| Crystal | Space group | System | Functional | Remark | Result | measured |
|---|---|---|---|---|---|---|
| HfMo<sub>2</sub> | Fd-3m | - | AM05 | - | average volume per atom 17 Å³ per atom | volume = 17.97 Å³/atom (diffraction) |
| rock-salt lithium hydride | - | - | PBE+D3 | - | elastic stiffness constant C<sub>33</sub> 106 GPa; elastic stiffness constant C<sub>44</sub> 53.7 GPa; elastic stiffness constant C<sub>66</sub> 53.7 GPa | C44 = 46.37 GPa (single crystal, 298 K, 7Li isotope, adiabatic) |
| potassium lead chloride | P2<sub>1</sub>/c | on the r2SCAN+rVV10 structure | r2SCANh | it relaxed far from the starting structure | calculated minimum vertical gap between the valence and conduction bands 4.80 eV | band gap = 4.79 eV (monoclinic) |
| Heusler Rh<sub>2</sub>CuSn | Fm-3m | - | rev-vdW-DF2 | - | formation energy -0.3 eV per atom | - |
| 2H-molybdenum(IV) selenide | P6<sub>3</sub>/mmc | - | revPBE+D3 | - | average volume per atom 19 Å³ per atom | - |
| ScMn<sub>2</sub> Laves phase | - | - | DFT (PBE) | - | local spin moment on Mn 1.64 Bohr magnetons | - |
| defect chalcopyrite mercury gallium sulfide | I-4 | - | revPBE+D3 | - | a-axis length 5.481 Å; lattice constant c 10.199 Å | a = 5.507, c = 10.23 Å (tetragonal) |
| ferrous sulphate | Pnma | - | DFT-LDA | - | a-axis length 8.750 Å; lattice constant b 6.287 Å; lattice constant c 4.775 Å | a = 8.704, b = 6.801, c = 4.787 Å (293 K, diffraction, on the paper's own axes) |